compound & symmetry & system & theory & result & measured \\
\hline
Hf2VNb3N6 & P3m1, #156 & - & MACE-MPA-0 (machine-learned potential) & C44 131.7 GPa; isotropic Poisson ratio (VRH) 0.345; polycrystalline longitudinal sound velocity 6.277 km s⁻¹; aggregate shear-wave velocity VS 3.056 km s⁻¹; θD^el 461.1 K & - \\
BaPbZr2O6 & Pmm2, #25 & +4.5% shear strain between [001] and [100] & MACE-MPA-0 (machine-learned potential) & energy difference ΔE with respect to the unstrained lattice 5.068 meV atom⁻¹; shear stress 2.391 GPa & - \\
CuBeAs & P63/mmc & - & PET-MAD-S 1.6 (machine-learned potential) & average volume per atom 14.5 Å^3/atom & - \\
Sb2STe2 & - & freestanding sheet, -1.2% biaxial strain in its plane & r2SCAN & valence band maximum below the vacuum level 5.34 eV & - \\
manganese chloride & C2/m, #12 & - & rev-vdW-DF2 & average volume per atom 22.1 Å^3/atom & - \\
C54 titanium disilicide & - & at 4 GPa & PBEsol & average volume per atom 13.4 Å^3/atom & TiSi2 (Fddd) at ambient pressure: volume 14.14 Å³/atom (diffraction) \\
Y2TaNbO8 & C2, #5 & +1.2% biaxial strain in the (010) plane & PBEsol & maximum distance from Y to its first-shell neighbors 2.432 angstrom; strain perpendicular to the (010) plane -0.888 % & - \\
CaFe2P2 & I4/mmm, #139 & - & PBEsol & density of states N(E) averaged over approximately EF ± 0.2 eV 0.408 states/eV per atom; intraband plasma frequency ωp (isotropic average) 3.579 eV; in-plane Drude plasma frequency 3.255 eV; ωp ∥ c 4.150 eV; ⟨ρλ⟩ (orientational average) 16.69 10⁻¹⁶ Ω m²; ρλ figure of merit for basal-plane transport 19.65 10⁻¹⁶ Ω m² & - \\